[DFT (PBEsol)] AcZn₂VN₄ (100) (I4̄2m, No. 121), 8.0 Å thin film: ionization potential = 5.17 eV
[hybrid DFT (HSE06)] Sc₄Pd₂Ag, (0001) film, thickness: approx. 15 Å, indexing: ordered cell, substitution: Lu for outermost Sc: theoretical band gap = 0.00 eV
[r2SCAN+D3(BJ)] WMoS₃Se (Pmc2₁, No. 26), sheet, 2 ML: cleavage energy = 0.49 J/m²
[DFT (r2SCAN)] Pt₇Cu (Fm3̄m, No. 225), Sc replacing Pt (Sc_Pt) (next to 12 Pt), 1 of 28 replaced: density of states within about 0.4 eV of the Fermi level = 1.013 states/eV per atom
[DFT (r2SCAN)] Mn₃Ga, (10-10) film, thickness: approx. 9 Å (remark: not the ground state): theoretical band gap = 0.00 eV
[DFT (PBEsol)] cobalt digermanide (100) (C2/m, No. 12), 10.8 Å thin film: density of states within about 0.2 eV of the Fermi level = 0.553 states/eV per atom
[DFT (PBEsol)] Zr₃C₂ (112̄0) (R3̄m, No. 166), 8.3 Å thin film: surface energy = 2.72 J/m²
[hybrid DFT (HSE06)] Mg8ScPt6 (R-3), (10-11) surface, 12.3 Å film (remark: doubtful: it includes the strain energy of another functional's geometry): surface energy = 1.20 J/m²
[DFT (PBEsol)] La₃Ni₂IrZn₃ (P6̄, No. 174): energy of formation = -0.44 eV per atom
[r2SCAN+SOC] LaAg5F8 (I-4m2), Au substituting for Ag (site 2 of 2), 1 in 10: theoretical widest gap near the Fermi level = 1.433 eV, theoretical gap between filled and empty levels = 1.433 eV
[hybrid DFT (HSE06)] MgScHf, (100) film, ≈8 Å thick, Mg → Zn substitution at the outermost Mg sites: density of states within about 0.2 eV of the Fermi level = 0.782 states/eV per atom
[HSE06+D3(BJ)] ZrSnS₃Se (Pmn2₁, No. 31), Ga replacing Sn (Ga_Sn), 1 of 4 replaced: theoretical widest gap near the Fermi level = 0.488 eV, theoretical gap between filled and empty levels = 0.000 eV
[BEEF-vdW] NbPtCu (112̄0) (P6̄m2, No. 187), 4.3 Å thin film: work function = 5.03 eV
[HSE12] Ag2HgGeS2Te2 (C2): theoretical band gap = 0.98 eV
[r2SCAN+rVV10] ThCr2Si2-type LaCo₂P₂ (I4/mmm, No. 139): density of states within about 0.4 eV of the Fermi level = 0.634 states/eV per atom, largest spin moment on one atom = 0.572 μB [measured: ordered moment = 0.44 μB (tetragonal ThCr2Si2-type, for Co, neutron powder diffraction)]
[DFT (r2SCAN)] NiBi₂F₈, neutral F vacancy (V_F) (next to 1 Ni) in a sheet, simulation box of 33 atoms: height between the outermost atoms = 2.905 Å, mean outward shift of the defect site's first shell of neighbours = -0.079 Å, largest shift of a host atom = 0.149 Å